When HgZnTe2 (P3m1) is calculated with SevenNet-l3i5 (machine-learned potential) (remark: without LO-TO splitting), the highest zone-center phonon frequency is 149 cm⁻¹. We ran EAM (force field) on Ag3Pd (I4/mmm) (remark: without LO-TO splitting) and found that its highest zone-center phonon frequency is 186 cm⁻¹. We ran PET-OMAD-S (machine-learned potential) on AuCu3In4 (P2/m) (remark: without LO-TO splitting) and found that its highest zone-center phonon frequency is 243 cm⁻¹. When ordered Si0.5Ge0.5 (P3m1) (at 3 GPa) is calculated with Tersoff (force field) (remark: without LO-TO splitting), the highest zone-center phonon frequency is 528 cm⁻¹. In experiments on Si0.5Ge0.5 (diamond-type random alloy, Fd-3m), the highest zone-centre phonon is 490 cm⁻¹ (film, 300 K, Raman scattering). We ran MACE-MPA-0 (machine-learned potential) on ordered Nb0.5Ta0.5Al2 (Imma) (remark: without LO-TO splitting) and found that its highest zone-center phonon frequency is 349 cm⁻¹. We ran PBE on CoF7Li4 (F-43m) (remark: without LO-TO splitting) and found that its highest zone-center phonon frequency is 648 cm⁻¹. When zircon GeO4Th (-3% uniaxial strain along [100]) is calculated with r²SCAN (remark: without LO-TO splitting), the highest zone-center phonon frequency is 851 cm⁻¹. We ran MACE-MPA-0 (machine-learned potential) on AsGaP2Sb2 (P3m1) (remark: without LO-TO splitting) and found that its highest zone-center phonon frequency is 327 cm⁻¹. When HgPd2Ti (Fm-3m) (on the lattice of TiPd2Zn) is calculated with PBEsol (remark: without LO-TO splitting), the highest zone-center phonon frequency is 231 cm⁻¹. We ran PBE on PbSSnTe (P4/mmm) (remark: without LO-TO splitting) and found that its highest zone-center phonon frequency is 99 cm⁻¹. When ordered Sc0.5In0.5N (P3m1) is calculated with PET-OMAD-S (machine-learned potential) (remark: without LO-TO splitting), the highest zone-center phonon frequency is 574 cm⁻¹. When MgN2Sn (P3m1) (-3% biaxial strain in the (0001) plane) is calculated with PBE (remark: without LO-TO splitting), the highest zone-center phonon frequency is 664 cm⁻¹. We ran r²SCAN on L12 LaPd3 (Pm-3m) (-3% biaxial strain in the (001) plane) (remark: without LO-TO splitting) and found that its highest zone-center phonon frequency is 168 cm⁻¹. When rocksalt ClCs (Fm-3m) (at 1 GPa) is calculated with PET-MAD-S 1.6+D3(BJ) (machine-learned potential) (remark: without LO-TO splitting), the highest zone-center phonon frequency is 122 cm⁻¹. In experiments on ClCs (Pm-3m), the highest zone-centre phonon is 101 cm⁻¹ (film, far-infrared transmission). We ran PET-OMat-S (machine-learned potential) on BaCaVO4 (I4mm) (remark: without LO-TO splitting) and found that its highest zone-center phonon frequency is 605 cm⁻¹. We ran r²SCAN+D4 on trigonal Te (+2% biaxial strain in the (0001) plane, other dimensions held) (remark: without LO-TO splitting) and found that its highest zone-center phonon frequency is 141 cm⁻¹. Experimentally, unstrained Te (crystalline tellurium, P3121) has a highest zone-centre phonon of 142 cm⁻¹ (Raman scattering). When CuPt-ordered InGaAs2 (R3m) is calculated with PET-OMAD-S (machine-learned potential) (remark: without LO-TO splitting), the highest zone-center phonon frequency is 240 cm⁻¹. We ran PET-OMat-S (machine-learned potential) on HgSeTe2Zn2 (P3m1) (-2.4% biaxial strain in the (0001) plane) (remark: without LO-TO splitting) and found that its highest zone-center phonon frequency is 204 cm⁻¹. We ran PET-OMat-S (machine-learned potential) on hexagonal Na3Sb (P63/mmc) (remark: without LO-TO splitting) and found that its highest zone-center phonon frequency is 190 cm⁻¹. When WMoN2 (P3m1) is calculated with revPBE (remark: without LO-TO splitting), the highest zone-center phonon frequency is 706 cm⁻¹. When Ga2NAs (P3m1) is calculated with MACE-MPA-0 (machine-learned potential) (remark: without LO-TO splitting), the highest zone-center phonon frequency is 391 cm⁻¹. We ran PET-OMAD-S (machine-learned potential) on ordered Sn0.5Ge0.5S0.5Se0.5 (R3m) (remark: without LO-TO splitting) and found that its highest zone-center phonon frequency is 218 cm⁻¹. We ran r²SCAN on 4H-Ge (P63/mmc) (+3.6% shear strain between [1-100] and [11-20]) (remark: without LO-TO splitting) and found that its highest zone-center phonon frequency is 300 cm⁻¹. When Ge (Fd-3m) is measured, the highest zone-centre phonon is 300 cm⁻¹ (at room temperature, by Raman spectroscopy, on intrinsic Ge). We ran PET-OMAD-S (machine-learned potential) on PdTe2 (P-3m1) (remark: without LO-TO splitting) and found that its highest zone-center phonon frequency is 180 cm⁻¹.